* PbHgSTe (P3m1): HSE06 calculated E_g 0.56 eV
* Zr₂Pt₃S₂Se₈ (P3̄m1), +2.4% axial strain in the [112̄0] direction: PBE+D3(BJ) calculated E_g 0.00 eV
* zirconium(IV) selenide (ZrSe₂) (P2₁/c): HSE03 calculated E_g 0.82 eV; vs lab value: ZrSe2 (P-3m1): band gap = 1.12 eV (single crystal, optical absorption)
* ZrTaGe2Si2 (C2): LDA calculated E_g 0.00 eV
* aluminium orthophosphate (AlPO₄) (I4̄), +1.2% axial strain in the [110] direction: HSE06@PBE calculated E_g 7.52 eV; vs lab value: unstrained AlPO4 (phase not stated): optical gap = 8.1 eV
* Ni₄SiGe₃ (Pm), -1% axial strain in the [001] direction: AM05 calculated E_g 0.00 eV
* HfSiC₂ (R3m), biaxially strained by +2.25% in the (0001) plane: GW (G₀W₀@PBE) calculated E_g 1.74 eV
* GeSiC₂ (P6̄m2): GW (G₀W₀@PBE) calculated E_g 2.07 eV